* Al4PAs3 (P-4m2): GFN1-xTB (tight binding) volume 21.6 Å³/atom
* chalcopyrite AgAlS2, at 0.5 GPa: r2SCAN volume 21.1 Å³/atom; vs measured: AgAlS2 (I-42d) at ambient pressure: volume = 20.80 Å³/atom (diffraction)